crystal & space group & case & theory & remark & result & experiment \\
\hline
PtTiSi & F-43m & under uniaxial strain of +1% in the [001] direction, other dimensions fixed & DFT-PBE & - & calculated energy band gap 0.85 eV & - \\
Ga6WZr & C2/m & (010) biaxial strain, ε∥ = +2%, ε⊥ = 0 & DFT-PBE & - & mean distance to the closest neighbouring atom 2.731 Å; minimum first-shell coordination distance d_min of W 2.697 Å; maximum distance from W to its first-shell neighbors 2.988 Å & - \\
Ag5PS4I2 & Amm2 & - & DFT-PBE & - & calculated minimum direct energy gap 1.374 eV & - \\
VIn2PO8 & Amm2 & (001) biaxial strain, ε∥ = +3.6%, ε⊥ = 0 & HSEsol & - & calculated energy band gap 4.18 eV & - \\
In5P3As2 & R3m & - & DFT-PBEsol & - & length of lattice vector a 4.216 Å; lattice constant c 51.65 Å; mass per unit volume 5.117 g/cm3; mean distance to the closest neighbouring atom 2.568 Å & - \\
ZnNa4Te2Cl2 & I4/mmm & - & DFT-PBE & - & formation energy -1.05 eV per atom & - \\
A15 PtMo3 & - & - & SevenNet-l3i5 (machine-learned potential) & - & formation energy -0.15 eV per atom & - \\
wurtzite GaP & P63mc & +0.75% biaxial strain in the (0001) plane & DFT-PBE & - & mean atomic volume 21.1 Å³/atom & unstrained GaP (F-43m): volume 20.24 Å³/atom (diffraction) \\
Ge & Cmcm & - & DFT (LDA) & - & mean atomic volume 23.6 Å³/atom & Ge (Fd-3m): volume 22.64 Å³/atom (298 K, diffraction) \\
InAuSn2 & Fm-3m & - & PET-OMat-S (machine-learned potential) & - & mean atomic volume 24.9 Å³/atom & - \\
PdPtCo2 & Pmmm & +0.75% (001) biaxial strain & PET-OMat-S (machine-learned potential) & - & mean atomic volume 13.5 Å³/atom & - \\
ScGaO3 & R3m & - & DFT-PBE & - & conduction-band effective mass 0.28 m_0 & - \\
V2WNbO8 & Cmm2 & - & WC & - & near-Fermi-level density of states (DOS, window half-width ≈ 0.4 eV) 0.431 states/eV per atom; spin polarization near the Fermi level 10.74 %; maximum spin magnetic moment on a single atom 1.391 μB & - \\
PbTiBa2O6 & Amm2 & -3% strain applied along the [100] axis & r²SCAN+rVV10 & doubtful & mh* (harmonic average over directions) 0.817 m_0 & - \\
Ca2Ni6P5 & I4/mmm & - & DFT-r2SCAN & - & calculated energy band gap 0.00 eV & - \\
InSc5N6 & Cmmm & +2% (100) biaxial strain & DFT-PBE & - & mean atomic volume 12.1 Å³/atom & - \\
ZrHf3O8 & Pmm2 & - & SevenNet-0 (machine-learned potential) & - & mean atomic volume 11.4 Å³/atom & - \\
TiAl & P-6m2 & +1% biaxial strain in the (0001) plane & PET-OMat-S (machine-learned potential) & - & min. optical phonon freq. at Γ (imag. as negative) 180.2 1/cm & - \\
Lu3CuS3Te2 & P-62m & +3% biaxial strain in the (10-10) plane, other dimensions held & PBEsol+D3 & - & calculated minimum direct energy gap 1.339 eV & - \\
Cr3MoO8 & P2/m & under uniaxial strain of -2.4% in the [001] direction, other dimensions fixed & LAK & - & net magnetization 0.62 Bohr magnetons per atom & - \\
Ni3Si & Pm-3m & - & DFT-PBE & - & mass per unit volume 7.865 g/cm3; mean distance to the closest neighbouring atom 2.479 Å; length of lattice vector a 3.506 Å; mean bond length between the Si site and its 12 nearest neighbours 2.479 Å & density 7.905 g/cm³ (Cu3Au type), a = 3.504 Å \\
AlGa2P2N & P3m1 & -1% (11-20) biaxial strain & DFT-PBEsol & - & total energy per atom referenced to zero strain 2.151 meV/atom; mean biaxial stress (tension positive) -2.021 GPa & - \\
PtNa2C2 & P-3m1 & - & DFT (LDA) & - & mean atomic volume 17.2 Å³/atom & - \\
PbGe3 & R3m & - & DFT-PBE & - & near-Fermi-level density of states (DOS, window half-width ≈ 0.2 eV) 0.163 states/eV per atom; mean carrier speed at the Fermi energy 6.032 10⁵ m/s & - \\